DFT results

Hf₂Pb (I4/mmm) by r2SCAN meta-GGA -> cell volume per atom 22.4 Å^3/atom
Ga₃Al₂N₄P (R3m), (101̄0) plane strained biaxially by -1% by PET-OMAD-S (machine-learned potential) -> cell volume per atom 12.3 Å^3/atom
GeSi₃ (P6̄m2), (0001) plane strained biaxially by -2% by PET-MAD-S 1.6 (machine-learned potential) -> cell volume per atom 20.1 Å^3/atom
layered perovskite K₂SrTa₂O₇, under an applied pressure of 9 GPa by r2SCAN+SOC -> cell volume per atom 13.4 Å^3/atom; vs experimental value: K2SrTa2O7 (I4/mmm) at ambient pressure: volume 14.42 Å³/atom (diffraction)
Mo₃Al₂GaSb₃ (Fmm2) by GGA-PBEsol -> cell volume per atom 16.9 Å^3/atom
Zr2Nb2CN (P2/m) by GGA-PBEsol -> cell volume per atom 14.8 Å^3/atom
LaRu₂Si₂B (P4/mmm) by HSE06 hybrid DFT -> cell volume per atom 15.4 Å^3/atom
Pd₃PtGe₄ (Pm) by PET-MAD-S 1.6 (machine-learned potential) -> cell volume per atom 16.3 Å^3/atom
NaLiSrSiO4 (I-4) by vdW-DF2 -> cell volume per atom 12.7 Å^3/atom
TiGeO₄ (I4̄m2), (110) plane strained biaxially by -1.2% by PBEsol+U -> cell volume per atom 11.0 Å^3/atom
TaAl₂ (P4/mmm) by r2SCAN-L -> cell volume per atom 21.1 Å^3/atom
indium arsenate (InAsO₄) (I4₁/amd) by MS2 -> cell volume per atom 12.2 Å^3/atom
Sc3CoPd2Ag3Zn3 (Imm2) by PET-OMat-S (machine-learned potential) -> cell volume per atom 16.6 Å^3/atom
WSeTe (C2/m), (100) plane strained biaxially by -1% by HSE06+D3(BJ) -> cell volume per atom 21.5 Å^3/atom
copper aluminum disulfide (CuAlS₂) (P6₃/mmc) by GAM -> cell volume per atom 19.0 Å^3/atom; vs experimental value: CuAlS2 (I-42d): volume 18.38 Å³/atom (diffraction)
SrCaZrPbO₆ (R3), uniaxial [11̄00] strain of -1.6% by MACE-MPA-0 (machine-learned potential) -> cell volume per atom 14.5 Å^3/atom
Y6O (P-31m) by GGA-PBEsol -> cell volume per atom 26.4 Å^3/atom
cubic perovskite BaNbO₃ by HSE06 hybrid DFT -> cell volume per atom 13.6 Å^3/atom; vs experimental value: volume 13.18 Å³/atom (diffraction)
VWMoSi₆ (Fmm2) by TM -> cell volume per atom 13.0 Å^3/atom
AuO₂F₆ (P1̄), under an applied pressure of 3 GPa by CHGNet 0.3.0+D3(BJ) (machine-learned potential) -> cell volume per atom 12.6 Å^3/atom; vs experimental value: AuO2F6 (P-1) at ambient pressure: volume 13.27 Å³/atom (diffraction)
B1 titanium carbide, uniaxial [001] strain of +1.5% by r2SCAN+rVV10 -> cell volume per atom 10.2 Å^3/atom; vs experimental value: unstrained TiC (Fm-3m): volume 10.13 Å³/atom (diffraction)
BeCdGe₂P₄ (I4̄) by HSE06 hybrid DFT -> cell volume per atom 19.8 Å^3/atom
CoPdNi₄ (Cmmm), (001) plane strained biaxially by +2.25% by r2SCAN meta-GGA -> cell volume per atom 11.6 Å^3/atom
AlInWO₆ (P312), (101̄0) plane strained biaxially by +1% by PET-OMat-S (machine-learned potential) -> cell volume per atom 11.1 Å^3/atom